3R-WS2 in R3m
functional: GFN1-xTB (tight binding)
remark: doubtful: it relaxed to a cell whose proportions differ from the given one's by over 8%; without LO-TO splitting
maximum zone-center phonon frequency (no LO-TO splitting): 445 cm^-1
observed: WS2 (P63/mmc): highest zone-centre phonon = 438.3 cm⁻¹ (powder, 300 K, infrared reflectance)

orthorhombic Ge2 Pt1 in Pnnm, No. 58
functional: r²SCAN
remark: without LO-TO splitting
maximum zone-center phonon frequency (no LO-TO splitting): 253 cm^-1

Cr4Ru in I4/m, +1% biaxial strain in the (001) plane
functional: HSE06
remark: without LO-TO splitting
maximum zone-center phonon frequency (no LO-TO splitting): 330 cm^-1

BaO3 in Aea2, at 5 GPa
functional: PBEsol
remark: without LO-TO splitting
maximum zone-center phonon frequency (no LO-TO splitting): 935 cm^-1

CoSi in Pnma, +0.5% uniaxial strain along [010]
functional: SevenNet-0 (machine-learned potential)
remark: without LO-TO splitting
maximum zone-center phonon frequency (no LO-TO splitting): 396 cm^-1
observed: unstrained CoSi (B20 cubic, P213): highest zone-centre phonon = 423.4 cm⁻¹ (single crystal, 40 K, inelastic neutron scattering)

TiFeNiAl in F-43m, +1.5% biaxial strain in the (001) plane
functional: PET-OMat-S (machine-learned potential)
remark: without LO-TO splitting
maximum zone-center phonon frequency (no LO-TO splitting): 343 cm^-1

orthorhombic Cd2 Hg2 Mg1 S5 in Imm2, No. 44
functional: PBEsol
remark: without LO-TO splitting
maximum zone-center phonon frequency (no LO-TO splitting): 348 cm^-1

tetragonal Cu2 Ga1 Mg1 in P4/mmm, No. 123, +1.2% shear deformation between [100] and [001]
functional: r²SCAN
remark: without LO-TO splitting
maximum zone-center phonon frequency (no LO-TO splitting): 305 cm^-1

trigonal Ba1 I1 Lu1 O6 in P312, No. 149
functional: MACE-MPA-0 (machine-learned potential)
remark: without LO-TO splitting
maximum zone-center phonon frequency (no LO-TO splitting): 664 cm^-1

rhombohedral Pb4 S4 Se1 Sn1 in R-3m, No. 166, biaxially strained by +2% in the (0001) plane, cell otherwise fixed
functional: GAM
remark: without LO-TO splitting
maximum zone-center phonon frequency (no LO-TO splitting): 205 cm^-1

orthorhombic C1 Si4 Sn1 in Imm2, No. 44, 8 GPa
functional: PET-OMat-S (machine-learned potential)
remark: without LO-TO splitting
maximum zone-center phonon frequency (no LO-TO splitting): 587 cm^-1

rhombohedral Pb2 Se1 Sn2 Te3 in R3m, No. 160
functional: PBEsol
remark: without LO-TO splitting
maximum zone-center phonon frequency (no LO-TO splitting): 138 cm^-1

MgCu2SiTe3Se in Cm
functional: SevenNet-0 (machine-learned potential)
remark: without LO-TO splitting
maximum zone-center phonon frequency (no LO-TO splitting): 352 cm^-1

Cr3Si in Pm-3n
functional: PET-OMat-S (machine-learned potential)
remark: without LO-TO splitting
maximum zone-center phonon frequency (no LO-TO splitting): 411 cm^-1

rhombohedral C2 Sc3 in R-3m, No. 166
functional: HSE06
remark: without LO-TO splitting
maximum zone-center phonon frequency (no LO-TO splitting): 633 cm^-1

cubic As1 Rh1 Se1 in P2<sub>1</sub>3, No. 198, 10 GPa
functional: r2SCAN+D3(BJ)
remark: without LO-TO splitting
maximum zone-center phonon frequency (no LO-TO splitting): 309 cm^-1

rhombohedral B2 Nb1 O6 Rb1 in R-3, No. 148
functional: PBEsol
remark: without LO-TO splitting
maximum zone-center phonon frequency (no LO-TO splitting): 1209 cm^-1

ScTiIr in P-62m
functional: PBEsol
remark: without LO-TO splitting
maximum zone-center phonon frequency (no LO-TO splitting): 312 cm^-1

6H-ZnS, 1.5 GPa
functional: r²SCAN
remark: without LO-TO splitting
maximum zone-center phonon frequency (no LO-TO splitting): 349 cm^-1
observed: ZnS (F-43m) at ambient pressure: highest zone-centre phonon = 277 cm⁻¹ (Raman scattering at room temperature)

orthorhombic Cu1 K1 O1 in Cmcm, No. 63
functional: HSE03
remark: without LO-TO splitting
maximum zone-center phonon frequency (no LO-TO splitting): 620 cm^-1

tetragonal Mo1 Nb2 Pd1 in P4/mmm, No. 123
functional: PET-MAD-S 1.6 (machine-learned potential)
remark: without LO-TO splitting
maximum zone-center phonon frequency (no LO-TO splitting): 229 cm^-1

tetragonal Cu2 Rh1 Zn4 in I4/mmm, No. 139
functional: PBEsol
remark: without LO-TO splitting
maximum zone-center phonon frequency (no LO-TO splitting): 275 cm^-1

orthorhombic Al1 In1 Mg1 O4 in Imma, No. 74
functional: r2SCAN+D3(BJ)
remark: without LO-TO splitting
maximum zone-center phonon frequency (no LO-TO splitting): 677 cm^-1

Rb3Al2GaBi3H3 in R3, +3% uniaxial strain along [1-100], other dimensions held
functional: SevenNet-0+D3(BJ) (machine-learned potential)
remark: without LO-TO splitting
maximum zone-center phonon frequency (no LO-TO splitting): 1560 cm^-1

HfZr5Ga3N3 in Cm
functional: PBEsol
remark: without LO-TO splitting
maximum zone-center phonon frequency (no LO-TO splitting): 544 cm^-1

hexagonal Cu5 Ta1 in P-62m, No. 189
functional: PET-MAD-S 1.6 (machine-learned potential)
remark: without LO-TO splitting
maximum zone-center phonon frequency (no LO-TO splitting): 229 cm^-1

trigonal Hf2 S3 Te1 in P3m1, No. 156
functional: vdW-DF-C09
remark: without LO-TO splitting
maximum zone-center phonon frequency (no LO-TO splitting): 323 cm^-1

monoclinic Ag2 Cd1 S4 Sn1 in Pm, No. 6, +3% strain applied along the [100] axis
functional: r²SCAN
remark: without LO-TO splitting
maximum zone-center phonon frequency (no LO-TO splitting): 350 cm^-1

rhombohedral S3 Se2 Te1 Ti3 in R3, No. 146
functional: HSE06+D3(BJ)
remark: without LO-TO splitting
maximum zone-center phonon frequency (no LO-TO splitting): 390 cm^-1

tetragonal Mg2 Pb1 Sb4 Si1 in I-4, No. 82, ε<sub>biax</sub> = +1.6% in the (001) plane
functional: PBEsol
remark: without LO-TO splitting
maximum zone-center phonon frequency (no LO-TO splitting): 324 cm^-1

rhombohedral Cd2 Pb2 S3 Se1 in R-3m, No. 166
functional: HSE06
remark: without LO-TO splitting
maximum zone-center phonon frequency (no LO-TO splitting): 250 cm^-1

monoclinic F6 N1 S2 Sb1 in C2/m, No. 12, 1 GPa
functional: PET-OMat-S+D3(BJ) (machine-learned potential)
remark: without LO-TO splitting
maximum zone-center phonon frequency (no LO-TO splitting): 1513 cm^-1